First-principles data

compound & space group & system & theory & remark & result & lab value \\
\hline
Al3PAsSb & P3m1 & - & PET-OMat-S (machine-learned potential) & - & V/N 24.7 Å3/atom & - \\
CsAuBr2Cl & Cm & [100], [010] shear strain component = +3.38% & DFT-PBEsol & - & theoretical Eg 0.23 eV & - \\
Zr5Al2C3 & R-3m & -3% isotropic strain within the (0001) plane & SevenNet-l3i5 (machine-learned potential) & - & elastic strain energy 26.70 meV per atom; mean in-plane normal stress in the tension-positive convention -9.095 GPa & - \\
Hf3S4Se2 & - & two-dimensional structure & DFT-r2SCAN & doubtful & ionisation energy 6.26 eV & - \\
Zn6S4SeTe & P3m1 & - & Stillinger-Weber (force field) & - & V/N 22.0 Å3/atom & - \\
Li2ZnCdP2 & P-4m2 & +1% [100] uniaxial strain & DFT-PBE & - & elastic strain energy 0.523 meV per atom; uniaxial stress (tension positive) 1.023 GPa & - \\
BIT & C2/m & +1.6% biaxial (001) strain at constant perpendicular cell length & DFT-r2SCAN & - & theoretical minimum direct band gap 2.776 eV & - \\
Si2CGe & P3m1 & +3% isotropic strain within the (0001) plane & DFT (LDA) & - & DOS near EF (about ±0.2 eV) 0.124 states/eV per atom & - \\
Al5GaN6 & P3m1 & - & DFT-HSE06 & - & theoretical minimum direct band gap 4.850 eV & - \\
CsKGe2Br6 & Pm & -2% uniaxial strain along [100] & HSE06@PBE & - & theoretical Eg 3.89 eV & - \\
HfSSe & P3m1 & [11-20], [1-100] shear strain component = +2.4% & PET-OMat-S+D3(BJ) (machine-learned potential) & - & elastic strain energy 2.062 meV per atom; shear stress σs 1.205 GPa & - \\
Co4Ni3Cu & Pmmm & +3% [010] uniaxial strain & DFT (LDA) & - & total magnetic moment per atom 1.04 μB/atom & - \\
NbCu & P4/mmm & - & DFT-PBE & - & formation energy from the elements 0.08 eV per atom & - \\
ordered Hg3Sb1.5As0.5 & R-3m & - & SevenNet-l3i5 (machine-learned potential) & - & lowest zone-centre optic mode frequency (negative when imaginary) -40.10 cm^-1 & - \\
titanium orthosilicate & P2 & - & DFT-PBEsol & - & d_min(O–first shell) 1.626 Å; longest O–neighbour distance in the first coordination sphere 1.813 Å & - \\
Zr2Ni2In & P4/mbm & - & DFT-PBE & - & max. atomic spin moment ms 0.000 Bohr magnetons & - \\
ordered Sn0.25Si0.75 & P3m1 & +1.6% biaxial (0001) strain at constant perpendicular cell length & DFT-r2SCAN & - & theoretical minimum direct band gap 0.177 eV & - \\
layered perovskite dipotassium manganese tetrafluoride & - & -0.75% [110] uniaxial strain & SevenNet-l3i5+D3(BJ) (machine-learned potential) & - & elastic strain energy 0.132 meV per atom; uniaxial stress (tension positive) -0.335 GPa & - \\
Co2Pd & P-3m1 & +1.5% biaxial strain in the (0001) plane & DFT-PBE & - & DOS near EF (about ±0.2 eV) 0.835 states/eV per atom; mean carrier speed at the Fermi energy 3.833 10⁵ m/s; spin polarization around the Fermi energy -61.86 %; max. atomic spin moment ms 1.813 Bohr magnetons & - \\
Sn4AsF4Cl & Cm & under an applied pressure of 1.5 GPa & rev-vdW-DF2 & - & theoretical Eg 0.25 eV & - \\
V2InC & P6_3/mmc & - & DFT-PBEsol & - & V/N 13.0 Å3/atom & - \\
Sc3FeC4 & Immm & - & DFT-PBE & - & V/N 11.1 Å3/atom & volume 11.16 Å³/atom (293 K, diffraction) \\
HfTiCSi & R3m & +1.5% isotropic strain within the (0001) plane & DFT-r2SCAN & - & cell length a 3.231 Å; unit-cell parameter c 19.29 Å; D_calc 7.614 g/cm3; ⟨dNN⟩ 2.328 Å; d_min(Ti–first shell) 2.185 Å; longest Ti–neighbour distance in the first coordination sphere 2.185 Å & - \\
H2CdO2 & Cm & - & PET-OMAD-S (machine-learned potential) & - & V/N 9.8 Å3/atom & volume 9.85 Å³/atom (diffraction) \\
TaPtS4 & P2/m & - & optB88-vdW & - & DOS near EF (about ±0.2 eV) 0.563 states/eV per atom & - \\
ordered Ge1.5Si1.5N4 & Pm & +2.4% isotropic strain within the (100) plane & HSE06@PBE & - & theoretical minimum direct band gap 4.241 eV & - \\
Mg2ZnO3 & I4/mmm & [001], [110] shear strain component = +4.5% & HSE06@PBE & - & theoretical minimum direct band gap 4.914 eV & - \\
In2GeSiO7 & Cm & - & SevenNet-l3i5+D3(BJ) (machine-learned potential) & - & Hill shear modulus 50.45 GPa; E_VRH 133.9 GPa; VRH Poisson's ratio 0.327; longitudinal wave velocity of the polycrystalline aggregate 6.108 km s⁻¹; polycrystalline shear wave velocity 3.094 km s⁻¹; Debye temperature ΘD from the average sound velocity 442.9 K & - \\
orthorhombic tridymite (silicon(IV) oxide) & C222_1 & - & DFT-PBEsol & - & cell length a 4.990 Å; lattice parameter b 8.840 Å; unit-cell parameter c 8.322 Å; D_calc 2.174 g/cm3; ⟨dNN⟩ 1.614 Å & a = 5.034, b = 8.755, c = 8.212 Å (diffraction, on the paper's own axes), density 2.26 g/cm³ (α-tridymite, natural mineral) \\
cubic lanthanum aluminium oxide & - & +1.5% [111] uniaxial strain & DFT-PBEsol & - & elastic strain energy 2.664 meV per atom; uniaxial stress (tension positive) 5.517 GPa & - \\
HfNb5Ti4Si6 & Amm2 & - & DFT-PBE & - & D_calc 6.532 g/cm3; ⟨dNN⟩ 2.603 Å; cell length a 5.142 Å; lattice parameter b 13.40 Å; unit-cell parameter c 7.400 Å; ⟨d⟩ from the Nb site to its 15 NNs 3.026 Å & - \\
elemental antimony & Fm-3m & - & SCAN & - & V/N 26.6 Å3/atom & volume 24.49 Å³/atom (diffraction) \\